We ran PBEsol on Te (Pm-3m) and found that its volume per atom is 31.2 Å3/atom. Experiment gives Te (P3221) a volume of 33.77 Å³/atom (diffraction).
When VTaCSi (R3m) is calculated with r²SCAN, the formation energy per atom is -0.41 eV per atom.
When orthorhombic RuNb$_2$WC$_4$ (Pmm2) is calculated with MACE-MPA-0 (machine-learned potential), the formation energy per atom is 0.01 eV per atom.
When monoclinic ordered Mg$_{0.5}$Cd$_{0.5}$Se$_{0.75}$Te$_{0.25}$ (Cm) (under biaxial strain of +2.4% in the (001) plane) is calculated with PET-OMat-S (machine-learned potential), the volume per atom is 30.6 Å3/atom.
We ran LDA on monoclinic LiScBi$_2$O$_7$ (C2) and found that its calculated smallest direct gap is 0.704 eV.
We ran vdW-DF-C09 on orthorhombic Nb$_3$MoS$_8$ (Pmm2) (uniaxial strain ε = -1% along [001]) and found that its strain energy per atom is 1.078 meV/atom and its applied uniaxial stress (σ > 0 for tension) is -1.716 GPa.
When tetragonal NbRuCo$_2$ (P4/mmm) is calculated with PBE, the D$_{calc}$ is 10.01 g/cc, the ⟨d$_{NN}$⟩ is 2.633 Å, the unit-cell edge length a is 3.731 Å, the c-axis length is 3.717 Å and the average distance from the Nb site to its 12 nearest neighbors is 2.635 Å.
We ran PBEsol on tetragonal AgAlSn (I4mm) and found that its D$_{calc}$ is 7.122 g/cc, its ⟨d$_{NN}$⟩ is 2.862 Å, its unit-cell edge length a is 3.097 Å, its c-axis length is 12.33 Å and its average distance from the Al site to its 12 nearest neighbors is 3.003 Å.
We ran PBE on cubic PbZrO$_3$ (Pm$\bar{3}$m) (at 6 GPa) and found that its calculated energy gap is 2.42 eV.
When orthorhombic ordered Ta$_{0.5}$Nb$_{0.5}$HfGe$_2$ (Pmmm) (under biaxial strain of +2.4% in the (001) plane) is calculated with PBEsol, the volume per atom is 17.7 Å3/atom.
We ran PBEsol on orthorhombic KNaMnF$_4$ (Amm2) and found that its net magnetization is 0.00 μ_B/atom.
We ran PBEsol on monoclinic LiNbO$_2$S (Cc) and found that its electron effective mass m* is 0.60 mₑ.
We ran PBE on orthorhombic InSb (Pmmn) (uniaxial strain ε = -2% along [010]) and found that its unit-cell edge length a is 5.723 Å, its b is 6.024 Å, its c-axis length is 3.256 Å, its D$_{calc}$ is 6.998 g/cc, its ⟨d$_{NN}$⟩ is 3.013 Å and its minimum first-shell coordination distance d$_{min}$ of Sb is 3.013 Å. In the lab, unstrained InSb (cubic, F-43m) shows a density of 5.789 g/cm³ (single crystal, 298 K).
When RbBiO3 (Pm-3m) (-1.6% uniaxial strain along [110]) is calculated with PBEsol, the volume per atom is 15.4 Å3/atom.
We ran HSE06@PBE on trigonal ordered In$_{0.5}$Ga$_{0.5}$P (P3m1) (ε = +2% along [0001], all other strain components zero) and found that its calculated smallest direct gap is 1.327 eV. As measured, unstrained In0.5Ga0.5P (alloy, F-43m) has a band gap of 1.9 eV (298 K, direct, random alloy (disordered Ga/In)).
We ran SevenNet-l3i5 (machine-learned potential) on rhombohedral ordered Si$_{0.5}$Ge$_{0.5}$ (R$\bar{3}$m) (under biaxial strain of -1% in the (0001) plane) and found that its volume per atom is 21.6 Å3/atom.